PBEsol+DMFT run on WV3 [Fm-3m, No. 225] finished: maximum long-time d-shell magnetic moment in the paramagnetic phase = 0.399 μB, max. d-shell μ_inst = 1.926 μB, quasiparticle mass enhancement factor m*/mb = 1.282
DFT (PBEsol) run on MnCr3Al2B4 [Cm] finished: polycrystalline longitudinal sound velocity = 9.455 km s⁻¹, aggregate shear-wave velocity VS = 5.850 km s⁻¹, θD from the mean sound velocity = 919.1 K
DFT (PBEsol) run on ScLiCs2Cl6 [Fm-3m, No. 225] finished: V/N = 26 Å^3/atom [observed: ScLiCs2Cl6 (R-3m): volume = 27.66 Å³/atom (diffraction)]
r2SCAN meta-GGA run on Hg3WN4 [I-42m] finished: V/N = 16 Å^3/atom
B3LYP run on CuLi2RbSe2 [I4mm, No. 107] finished: onset of the high-absorption region (α ≥ 10/μm) = 4.586 eV, R(589 nm) = 12.78 %, n(589 nm) = 2.113, absorption index k at 589 nm = 0.000, n(193 nm) = 2.724, absorption index k at 193 nm = 1.712
DFT-LDA run on Ag2GeMoN4 [I-4, No. 82] finished: conduction-band effective mass = 0.84 mₑ
r²SCAN+rVV10 run on CoZrGe2 [P4/nmm, No. 129] finished: V/N = 16 Å^3/atom
PET-OMat-S+D3(BJ) (machine-learned potential) run on trigonal Se, biaxially strained by +3% in the (0001) plane finished: lattice thermal conductivity (κxx + κyy + κzz)/3 at 300 K = 1.952 W/m·K, 300 K lattice thermal conductivity (LTC) transverse to the c axis = 1.005 W/m·K, c-axis lattice thermal conductivity at 300 K = 3.845 W/m·K, Tr(κL)/3 at 300 K with zero isotopic mass variance = 1.989 W/m·K [observed: unstrained Se (P3221): thermal conductivity = 4.52 W/(m K) (along c, 300 K, recommended value from a compilation of measurements); unstrained Se (gray (trigonal), P3121): thermal conductivity = 1.31 W/(m K) (in the basal plane, 298 K); unstrained Se (hexagonal, P3121): thermal conductivity = 0.02 W/(cm K) (300 K)]
DFT (PBEsol) run on NiNa2O2 [P-3m1, No. 164] finished: V/N = 14 Å^3/atom [observed: NiNa2O2 (Cmc21): volume = 11.84 Å³/atom (diffraction)]
PET-MAD-S 1.6 (machine-learned potential) run on ordered Sc0.25Al0.75N [R3m, No. 160], biaxially strained by +0.75% in the (0001) plane finished: ΔE vs. the undeformed cell = 1.627 meV/atom, average in-plane stress (tensile positive) = 3.049 GPa
r²SCANh run on ordered Ge0.125Si0.875 [Cmm2, No. 35] finished: calculated Eg = 0.8 eV
r2SCAN meta-GGA run on GaAl4N4As [Imm2, No. 44] finished: electronic density of states near the Fermi level (within about 0.2 eV) = 0.099 states/eV per atom
HSE06 hybrid DFT run on AlZnRh2 [Fm-3m, No. 225], -1% uniaxial strain parallel to [001] (remark: without LO-TO splitting) finished: highest phonon wavenumber at q = 0 (without LO–TO splitting) = 305 cm⁻¹
r2SCAN meta-GGA run on TiSi2O6 [C2, No. 5] finished: θD from the mean sound velocity = 414.1 K
r2SCAN meta-GGA run on Al2ScPd3 [P4/mmm] finished: c-axis resistivity scaling figure of merit (ρ0λ) = 20.20 10⁻¹⁶ Ω m²
rVV10 run on CdI2-type VI2, +1.5% uniaxial strain parallel to [1-100] finished: net magnetization = 1.0 Bohr magnetons per atom
DFT (PBEsol) run on ordered Cs0.25Li0.75Br [Pm-3m, No. 221] finished: Voigt–Reuss–Hill shear modulus = 8.94 GPa, isotropic Young's modulus in the Voigt–Reuss–Hill (VRH) scheme = 23.14 GPa, max. Γ phonon freq. (computed cell) = 186.0 cm⁻¹, Voigt-Reuss-Hill Poisson ratio ν_VRH = 0.294, polycrystalline longitudinal sound velocity = 3.115 km s⁻¹, aggregate shear-wave velocity VS = 1.681 km s⁻¹
DFT (PBEsol) run on Rb4Pd2AsP3 [Pm] finished: incompressibility = 23 GPa
r2SCAN meta-GGA run on Ni2FeMn3 [P4/mmm, No. 123], biaxially strained by -1.5% in the (110) plane finished: lowest Γ-point phonon frequency excluding acoustic modes (imaginary reported as negative) = 145.3 cm⁻¹
DFT (PBEsol) run on TiPtZn [Cmcm] finished: ρ(300 K) = 52 uOhm cm
MVS run on RbIrS2 [R3m] finished: calculated minimum vertical band gap = 2.225 eV
PET-OMAD-S+D3(BJ) (machine-learned potential) run on ordered ZnS0.5Te0.5 [R3m, No. 160], biaxially strained by +3% in the (10-10) plane finished: ΔE vs. the undeformed cell = 13.50 meV/atom, average in-plane stress (tensile positive) = 3.132 GPa
MACE-MPA-0 (machine-learned potential) run on Bi2Ba5OS [P4/mmm, No. 123] finished: incompressibility = 30 GPa
TASK run on SnGeS4 [P-42c], on the lattice of SnGeSe4 finished: calculated Eg = 2.0 eV